Calculated properties

Q: What does DFT-PBE give for BiK3S4 (#217)?
A: The cell volume per atom is 30.8 Å³ per atom.

Task: estimate the DFT-r2SCAN result for HfIr2SbSn2 (#160).
Answer: cell volume per atom 21.3 Å³ per atom

Task: estimate the DFT-r2SCAN result for CMnN2 (#22).
Answer: cell volume per atom 13.8 Å³ per atom

Task: estimate the DFT-HSE06 result for La2LuO6Sc (#14).
Answer: cell volume per atom 14.0 Å³ per atom

Task: estimate the DFT-r2SCAN result for Ba2YCu4O8 (Cmmm).
Answer: cell volume per atom 13.4 Å³ per atom
As measured, Ba2YCu4O8 (Cmmm) has a volume of 13.49 Å³/atom (295 K, diffraction).

Task: estimate the DFT-r2SCAN result for F6PdRb2 (#225).
Answer: cell volume per atom 17.3 Å³ per atom
Measurements on F6PdRb2 (Fm-3m) find a volume of 17.48 Å³/atom (diffraction).

Task: estimate the DFT-PBE result for ThUIr2Ge4 (Immm).
Answer: cell volume per atom 19.8 Å³ per atom

Q: What does DFT-PBE give for TiNiSi-type LaPtSn (Pnma)?
A: The cell volume per atom is 24.5 Å³ per atom.
As measured, it has a volume of 23.63 Å³/atom (diffraction).

Q: What does DFT-r2SCAN give for BReSi2W4 (#140)?
A: The cell volume per atom is 13.3 Å³ per atom.

Q: What does r2SCAN+rVV10 give for Ba4SnI5 (C2/m)?
A: The cell volume per atom is 42.0 Å³ per atom.

Q: What does DFT-r2SCAN give for Ag5Ba2Zn5 (#38)?
A: The cell volume per atom is 21.5 Å³ per atom.

Task: estimate the DFT-PBE result for AuTeU (#129).
Answer: cell volume per atom 26.2 Å³ per atom